First-principles data

compound	symmetry	case	method	remark	V/N [Å^3/atom]	observed
K3BP2	C2/c	-	DFT-PBEsol	-	28.1	volume = 29.20 Å³/atom (diffraction)
CsScS2	R-3m	-	DFT-PBEsol	-	25.0	-
spinel MgTi2O4	-	+3% equibiaxial strain in (110)	DFT-PBEsol	-	11.0	-
Cd4MnSe2Te3	Imm2	-	DFT (r2SCAN)	not the ground state	31.9	-
half-Heusler ZrCoBi	-	-	r2SCAN+SOC	-	19.7	-
NiAgIn4	P4/mmm	-	r2SCAN+rVV10	-	21.2	-
Sc2In3YN6	C2/m	-	PET-OMAD-S (machine-learned potential)	-	12.4	-
fcc Sn	-	-	DFT (LDA)	-	25.7	Sn (I41/amd): volume = 27.06 Å³/atom (298 K, diffraction)
SrMgAu2Al2	P-3m1	-	HSEsol+SOC	-	21.1	-
AgCuAl2Se4	I-42m	-	DFT (r2SCAN)	-	23.0	-
Y2Se3	R-3m	-	rev-vdW-DF2	-	28.2	-
BeMg2Zn2Te5	R3m	-	DFT (r2SCAN)	-	29.4	-
ZnAlBO4	I-4	-	LDA+U	-	9.5	-
ScTiIn	Cmcm	-	hybrid DFT (HSE06)	-	21.0	-
Rh2Cu	I4/mmm	-	TM	-	13.1	-
AuInPd2	Pmm2	-	DFT (LDA)	-	16.0	-
RbKPtC2	P3m1	-	PET-MAD-S 1.6 (machine-learned potential)	-	24.7	-
LiAgAl2	P4/mmm	-	PET-OMat-S (machine-learned potential)	-	15.9	-
YAuGe	P63mc	-	BEEF-vdW	-	21.5	volume = 20.52 Å³/atom (diffraction)
Y3AuZn2	P-3m1	-	r2SCAN+SOC	-	22.7	-
HfPdCuSn2	I-4m2	-	DFT-PBEsol	-	18.9	-
RbAg2RhF6	R-3	+1.6% equibiaxial strain in (11-20)	WC	-	16.7	-
Ag2HgGeS3Te	Cm	-	HSE12s	-	25.3	-
LiIBr2	P63/mmc	+2% uniaxial strain along [1-100]	DFT (r2SCAN)	-	31.9	-